DFT results

In experiments on ZnCN2 (I-42d), the band gap is 4.32 eV (indirect gap). Within HSE, zinc carbodiimide (C2/m, #12) is found to have a computed E<sub>gap</sub> of 3.42 eV.
RbNaCaH4 (I4mm) was studied in rev-vdW-DF2, where its computed E<sub>gap</sub> equals 2.95 eV.
CdGeS<sub>4</sub>SnZn (Pm, #6) was studied in DD-r²SCANH, where its computed E<sub>gap</sub> equals 1.54 eV.
Within WC, AgAuSe<sub>6</sub>Sr<sub>2</sub>Y<sub>2</sub> (Amm2, #38) is found to have a computed E<sub>gap</sub> of 1.30 eV.
Within HSE, AlN<sub>2</sub>Sc (I4<sub>1</sub>/amd, #141) (-4.5% isotropic strain within the (110) plane) is found to have a computed E<sub>gap</sub> of 1.62 eV.
Ga<sub>5</sub>N<sub>2</sub>PSb<sub>2</sub> (R3m, #160) was studied in r²SCAN, where its computed E<sub>gap</sub> equals 0.00 eV.
Within HSE, Bi<sub>5</sub>O<sub>4</sub>Y<sub>3</sub> (C2, #5) is found to have a computed E<sub>gap</sub> of 0.00 eV.
AgInSe<sub>4</sub>Zn<sub>2</sub> (I-42m, #121) (-3% isotropic strain within the (001) plane) was studied in HSE, where its computed E<sub>gap</sub> equals 1.42 eV.
Measurements on unstrained NiAl (CsCl structure, Pm-3m) find a band gap of 0 eV (metallic, no gap). B2 nickel monoaluminide (Pm-3m, #221) (+1% uniaxial deformation along [110]) was studied in HSE, where its computed E<sub>gap</sub> equals 0.00 eV.
Within GGA-PBEsol, In5AlAs3P3 (P3m1) is found to have a computed E<sub>gap</sub> of 0.24 eV.
Within HSE, Ag<sub>2</sub>CdGeSe<sub>2</sub>Te<sub>2</sub> (Fmm2, #42) is found to have a computed E<sub>gap</sub> of 0.47 eV.
BaGa<sub>2</sub>MgZn (I-4m2, #119) (+2% uniaxial deformation along [110]) was studied in r²SCAN, where its computed E<sub>gap</sub> equals 0.00 eV.
Experiment gives unstrained RuO2 (P42/mnm) a band gap of 0 eV (a metal, no gap). Within GGA-PBEsol, rutile ruthenia (+1.5% uniaxial deformation along [100]) is found to have a computed E<sub>gap</sub> of 0.00 eV.
HfWZn<sub>4</sub> (F-43m, #216) was studied in GGA-PBEsol, where its computed E<sub>gap</sub> equals 0.00 eV.
Within SCAN+rVV10, AlGaN<sub>2</sub> (R-3m, #166) is found to have a computed E<sub>gap</sub> of 2.61 eV.
Mg2AgAu4 (I4/mmm) was studied in HSE, where its computed E<sub>gap</sub> equals 0.00 eV.
Within HSE, CNbSnTi (P6<sub>3</sub>mc, #186) (same cell size and shape as TiNbGaC) is found to have a computed E<sub>gap</sub> of 0.00 eV.
BCrV (Ima2, #46) was studied in WC, where its computed E<sub>gap</sub> equals 0.00 eV.
Au<sub>4</sub>Nb<sub>3</sub>V (I4/mmm, #139) was studied in HSE, where its computed E<sub>gap</sub> equals 0.00 eV.
As measured, ScAgO2 (R-3m) at ambient pressure has an optical gap of 3.8 eV (powder, diffuse reflectance). Within HSE, ScAgO2 (P63/mmc) (at 16 GPa) is found to have a computed E<sub>gap</sub> of 3.61 eV.
As measured, CrNbO6Sr2 (Fm-3m) at ambient pressure has a band gap of 2.36 eV (diffuse reflectance). CrNbO<sub>6</sub>Sr<sub>2</sub> (C2/m, #12) (6 GPa) was studied in HSE (remark: not the ground state), where its computed E<sub>gap</sub> equals 3.17 eV.
YCuNiGe2 (I-4m2) was studied in HSE, where its computed E<sub>gap</sub> equals 0.00 eV.
Within r²SCAN0, Hg<sub>2</sub>S<sub>4</sub>SeZn<sub>3</sub> (R3m, #160) (same cell size and shape as Cd<sub>2</sub>Zn<sub>3</sub>S<sub>4</sub>Se) is found to have a computed E<sub>gap</sub> of 2.18 eV.
Within HSE, Ba<sub>2</sub>C<sub>4</sub>CaMgO<sub>12</sub> (Pm, #6) is found to have a computed E<sub>gap</sub> of 6.56 eV.